First-principles data

compound	space group	functional	result	experiment
wurtzite InN	P6_3mc, No. 186	GFN1-xTB (tight binding)	elastic constant C44 22.86 GPa; Poisson's ratio (Voigt–Reuss–Hill average) 0.335; Vickers hardness (empirical model) 4.315 GPa; polycrystalline P-wave velocity 4.326 km/s; speed of sound (shear waves, polycrystal) 2.157 km/s; Debye temperature derived from elastic moduli 278.0 K	Vickers hardness 11.2 GPa, Debye temperature 660 K (calorimetric, fit over narrow temperature range, heat capacity Debye fit); InN (P63mc): C44 55 GPa (film, grazing-incidence inelastic x-ray scattering)
HgZnSTe	R3m, No. 160	PET-OMat-S (machine-learned potential)	elastic constant C44 15.39 GPa	-
2H-Si0.5Ge0.5	-	SevenNet-l3i5 (machine-learned potential)	elastic constant C44 34.24 GPa; Poisson's ratio (Voigt–Reuss–Hill average) 0.273; Vickers hardness (empirical model) 5.816 GPa; polycrystalline P-wave velocity 5.686 km/s; speed of sound (shear waves, polycrystal) 3.178 km/s; Debye temperature derived from elastic moduli 376.3 K	-
NaCu3O2	R-3m, No. 166	SevenNet-0 (machine-learned potential)	elastic constant C44 4.31 GPa; Poisson's ratio (Voigt–Reuss–Hill average) 0.475; polycrystalline P-wave velocity 3.991 km/s; speed of sound (shear waves, polycrystal) 0.869 km/s; Debye temperature derived from elastic moduli 120.7 K	-
TiNi2Al	Fm-3m, No. 225	LDA	elastic constant C44 107.5 GPa; Poisson's ratio (Voigt–Reuss–Hill average) 0.332; polycrystalline P-wave velocity 6.644 km/s; speed of sound (shear waves, polycrystal) 3.335 km/s; Debye temperature derived from elastic moduli 485.9 K	Debye temperature 411 K (Heusler)
Ge2SSe	R-3m	GGA-PBE	elastic constant C44 62.97 GPa; Poisson's ratio (Voigt–Reuss–Hill average) 0.194; polycrystalline P-wave velocity 5.002 km/s; speed of sound (shear waves, polycrystal) 3.082 km/s; Debye temperature derived from elastic moduli 364.3 K	-
ordered Sn1.5Ge1.5N4	R3, No. 146	PET-OMAD-S (machine-learned potential)	elastic constant C44 50.24 GPa; Poisson's ratio (Voigt–Reuss–Hill average) 0.322; Vickers hardness (empirical model) 7.846 GPa; polycrystalline P-wave velocity 5.640 km/s; speed of sound (shear waves, polycrystal) 2.889 km/s; Debye temperature derived from elastic moduli 409.0 K	-
LiCuCl2	P4/mmm, No. 123	PET-MAD-S 1.6 (machine-learned potential)	elastic constant C44 20.19 GPa	-
Hf2ZrSnS8	I-42m, No. 121	SevenNet-0+D3(BJ) (machine-learned potential)	elastic constant C44 3.90 GPa; Poisson's ratio (Voigt–Reuss–Hill average) 0.449	-
ordered Ta0.5Nb0.5N	P-6, No. 174	PET-MAD-S 1.6 (machine-learned potential)	elastic constant C44 182.0 GPa; Poisson's ratio (Voigt–Reuss–Hill average) 0.240; polycrystalline P-wave velocity 6.696 km/s; speed of sound (shear waves, polycrystal) 3.917 km/s; Debye temperature derived from elastic moduli 572.8 K	-
CoFe2Ni	P4/mmm	MACE-MPA-0 (machine-learned potential)	elastic constant C44 111.0 GPa	-
Sn2Si3C4Ge	Cm	SevenNet-l3i5 (machine-learned potential)	elastic constant C44 65.01 GPa; Poisson's ratio (Voigt–Reuss–Hill average) 0.295; Vickers hardness (empirical model) 10.17 GPa; polycrystalline P-wave velocity 6.798 km/s; speed of sound (shear waves, polycrystal) 3.664 km/s; Debye temperature derived from elastic moduli 497.7 K	-
NaAgCl2	P3m1, No. 156	PET-OMAD-S (machine-learned potential)	elastic constant C44 14.99 GPa; Poisson's ratio (Voigt–Reuss–Hill average) 0.342; polycrystalline P-wave velocity 3.560 km/s; speed of sound (shear waves, polycrystal) 1.746 km/s; Debye temperature derived from elastic moduli 211.3 K	-
wurtzite GaSb	P63mc	PET-OMat-S (machine-learned potential)	elastic constant C44 23.81 GPa	-
AgCuSn2	P-3m1, No. 164	SevenNet-0 (machine-learned potential)	elastic constant C44 16.97 GPa; Poisson's ratio (Voigt–Reuss–Hill average) 0.417; polycrystalline P-wave velocity 3.155 km/s; speed of sound (shear waves, polycrystal) 1.190 km/s; Debye temperature derived from elastic moduli 144.3 K	-
ordered AlAs0.5Sb0.5	P3m1, No. 156	PET-OMat-S (machine-learned potential)	elastic constant C44 27.14 GPa	-
NbTiN2	P3m1, No. 156	PET-OMat-S (machine-learned potential)	elastic constant C44 41.91 GPa	-
Al3P2As	P3m1, No. 156	GFN1-xTB (tight binding)	elastic constant C44 29.80 GPa; Poisson's ratio (Voigt–Reuss–Hill average) 0.286; Vickers hardness (empirical model) 5.214 GPa; polycrystalline P-wave velocity 6.406 km/s; speed of sound (shear waves, polycrystal) 3.506 km/s; Debye temperature derived from elastic moduli 418.8 K	-
Co3SeSn2S	R3m, No. 160	PET-OMat-S (machine-learned potential)	elastic constant C44 58.20 GPa	-
Ga2PSb	P3m1	PET-OMAD-S (machine-learned potential)	elastic constant C44 25.72 GPa; Poisson's ratio (Voigt–Reuss–Hill average) 0.280; Vickers hardness (empirical model) 4.749 GPa; polycrystalline P-wave velocity 4.514 km/s; speed of sound (shear waves, polycrystal) 2.497 km/s; Debye temperature derived from elastic moduli 287.0 K	-
InGa3Al2N6	P3m1, No. 156	PET-OMAD-S (machine-learned potential)	elastic constant C44 77.13 GPa; Poisson's ratio (Voigt–Reuss–Hill average) 0.276; Vickers hardness (empirical model) 13.86 GPa; polycrystalline P-wave velocity 7.374 km/s; speed of sound (shear waves, polycrystal) 4.103 km/s; Debye temperature derived from elastic moduli 598.8 K	-
BaSrMo2O6	P4/mmm, No. 123	PET-OMat-S (machine-learned potential)	elastic constant C44 61.07 GPa	-
TiMoIr3Co3	P-4m2, No. 115	MACE-MPA-0 (machine-learned potential)	elastic constant C44 166.2 GPa; Poisson's ratio (Voigt–Reuss–Hill average) 0.276; polycrystalline P-wave velocity 5.726 km/s; speed of sound (shear waves, polycrystal) 3.187 km/s; Debye temperature derived from elastic moduli 445.9 K	-
Al3NPAs	P3m1	MACE-MPA-0 (machine-learned potential)	elastic constant C44 33.79 GPa; Poisson's ratio (Voigt–Reuss–Hill average) 0.343; Vickers hardness (empirical model) 5.081 GPa; polycrystalline P-wave velocity 6.711 km/s; speed of sound (shear waves, polycrystal) 3.278 km/s; Debye temperature derived from elastic moduli 420.3 K	-
Ga5BN4As2	P3m1	PET-MAD-S 1.6 (machine-learned potential)	elastic constant C44 63.46 GPa; Poisson's ratio (Voigt–Reuss–Hill average) 0.273; Vickers hardness (empirical model) 11.27 GPa; polycrystalline P-wave velocity 6.389 km/s; speed of sound (shear waves, polycrystal) 3.570 km/s; Debye temperature derived from elastic moduli 498.6 K	-
Al2GaSb2As	P3m1, No. 156	PBE+D3(BJ)	elastic constant C44 27.52 GPa; Poisson's ratio (Voigt–Reuss–Hill average) 0.273; Vickers hardness (empirical model) 4.546 GPa; polycrystalline P-wave velocity 4.633 km/s; speed of sound (shear waves, polycrystal) 2.588 km/s; Debye temperature derived from elastic moduli 285.1 K	-
Si-XII	-	GGA-PBEsol	elastic constant C44 61.77 GPa; Poisson's ratio (Voigt–Reuss–Hill average) 0.214; Vickers hardness (empirical model) 9.149 GPa; polycrystalline P-wave velocity 7.954 km/s; speed of sound (shear waves, polycrystal) 4.800 km/s; Debye temperature derived from elastic moduli 605.9 K	Si (Fd-3m): longitudinal speed of sound 9101 m/s, transverse speed of sound 5.33 km/s; Si (cubic, Fd-3m): Debye temperature 645 K (single crystal); Si (diamond, Fd-3m): Poisson's ratio 0.27 (single crystal, 300 K), Knoop hardness 1150 kgf/mm² (300 K)
NbZrSi2O8	I-4m2	SevenNet-0 (machine-learned potential)	elastic constant C44 76.02 GPa	-
MnFe3Pd2Co2	P4mm, No. 99	PET-OMat-S (machine-learned potential)	elastic constant C44 99.14 GPa; Poisson's ratio (Voigt–Reuss–Hill average) 0.317; polycrystalline P-wave velocity 5.338 km/s; speed of sound (shear waves, polycrystal) 2.763 km/s; Debye temperature derived from elastic moduli 392.6 K	-
Lu2CoAl8	P4/mmm, No. 123	PET-OMat-S (machine-learned potential)	elastic constant C44 64.52 GPa	-
Sc2AlGaSb4	P4/mmm, No. 123	PET-MAD-S 1.6 (machine-learned potential)	elastic constant C44 10.45 GPa	-
Hg2Zn2S3Te	P3m1, No. 156	Stillinger-Weber (force field)	elastic constant C44 21.60 GPa; Poisson's ratio (Voigt–Reuss–Hill average) 0.366; polycrystalline P-wave velocity 4.281 km/s; speed of sound (shear waves, polycrystal) 1.967 km/s; Debye temperature derived from elastic moduli 228.2 K	-